Task: estimate the LDA result for CuIrTi2Zr2 in #123 (1:1 superlattice) (remark: doubtful: it includes the strain energy of another functional's geometry).
Answer: ΔEf -0.4 eV per atom

Task: estimate the optB88-vdW result for RuPd in #187 (1:1 superlattice).
Answer: average volume per atom 14 Å^3/atom

Task: estimate the PET-OMat-S (machine-learned potential) result for Zn2C3 in C2/m (remark: doubtful).
Answer: bulk modulus K 125 GPa

Q: What does PBEsol give for Co3Mo2Nb in #187?
A: The magnetization M is 0.2 Bohr magnetons per atom.

Task: estimate the PBEsol result for Mg2RbCsSb2 in #99.
Answer: me* 0.28 mₑ

Task: estimate the PBEsol result for CMo2 in #164.
Answer: average volume per atom 12 Å^3/atom

Task: estimate the HSE06 result for Bi2TaVO8 in I-4m2 (1 + 1 superlattice).
Answer: ρ 7.165 g/cm³, average distance from each atom to its closest neighbor 1.878 Å, lattice parameter along the a axis 7.386 Å, c 6.608 Å, average distance from V to its 4 nearest neighbors 1.708 Å and average distance from Ta to its 4 nearest neighbors 1.844 Å

Task: estimate the PBEsol+DMFT result for NiFeTa3 in #67 (2:2 superlattice).
Answer: theoretical band gap 0.0 eV

Q: What does PBEsol give for NbGaSr2O6 in #225 (remark: doubtful)?
A: The me* is 1.18 mₑ.

Task: estimate the PET-OMat-S (machine-learned potential) result for Hf2NiCu3Ga2 in P3m1.
Answer: average volume per atom 15 Å^3/atom

Task: estimate the SCAN result for rutile-type ruthenia.
Answer: density of states within about 0.4 eV of the Fermi energy 0.576 states/eV per atom

Q: What does PBEsol give for RhFeTi2 in #225?
A: The average volume per atom is 14 Å^3/atom.

Q: What does HSE06 give for VGa2PO8 in #81 (2:2 superlattice)?
A: The ρ is 2.777 g/cm³, the average distance from each atom to its closest neighbor is 1.644 Å, the lattice parameter along the a axis is 5.185 Å, the c is 15.54 Å, the average distance from V to its 4 nearest neighbors is 1.692 Å and the average distance from P to its 4 nearest neighbors is 1.527 Å.

Q: What does SevenNet-0 (machine-learned potential) give for scandium sesquitelluride (Sc2Te3) in #109?
A: The ΔEf is -1.0 eV per atom.

Measurements on SnO (P4/nmm) find a band gap of 0.7 eV (indirect, optical absorption).
Q: What does LDA give for tetragonal tin(II) oxide?
A: The theoretical band gap is 0.0 eV.

Experimentally, RuB (P-6m2) has a = 2.851, c = 2.855 Å (experimental value quoted from the source's ref. 10).
Q: What does r²SCAN give for WC-type ruthenium monoboride?
A: The lattice parameter along the a axis is 2.859 Å, the c is 2.847 Å, the ρ is 9.216 g/cm³, the average distance from each atom to its closest neighbor is 2.180 Å and the average distance from B to its 6 nearest neighbors is 2.180 Å.

Q: What does TM give for Au3InSb in #59 (remark: doubtful: it includes the strain energy of another functional's geometry)?
A: The ΔEf is 0.0 eV per atom.

Task: estimate the MACE-MPA-0 (machine-learned potential) result for Pt2NiCoRu2V2 in #47 (1:1 superlattice).
Answer: average volume per atom 13 Å^3/atom

Task: estimate the optB86b-vdW result for MnP-type nickel monogermanide.
Answer: theoretical band gap 0.0 eV

Q: What does HSE06 give for ScInN2 in Pmn21 (2 + 2 superlattice)?
A: The theoretical band gap is 2.5 eV.

Task: estimate the HSE06 result for Ca4SrBaSeTe5 in #8 (1:1 superlattice).
Answer: theoretical band gap 2.3 eV

Task: estimate the r2SCAN-L result for AlSnGaNi2 in #10 (1:1 superlattice).
Answer: density of states within about 0.4 eV of the Fermi energy 0.254 states/eV per atom

Q: What does TM give for a 2D sheet of chromium thiochloride (CrSCl) (parallel-stacked bilayer, Cl on top of Cr) (remark: doubtful)?
A: The largest local magnetic moment (spin contribution) is 2.967 μ_B.

When CuPd (Pm-3m) is measured, a = 2.99 Å (CsCl type).
Task: estimate the r²SCAN result for CsCl-type CuPd.
Answer: lattice parameter along the a axis 2.979 Å, ρ 10.67 g/cm³, average distance from each atom to its closest neighbor 2.580 Å and average distance from Cu to its 8 nearest neighbors 2.580 Å